Simulation summary

Within r2SCAN, Li2AuBi (F-43m) is found to have a V/N of 19.1 Å³/atom. Experimentally, Li2AuBi (F-43m) has a volume of 18.38 Å³/atom (diffraction).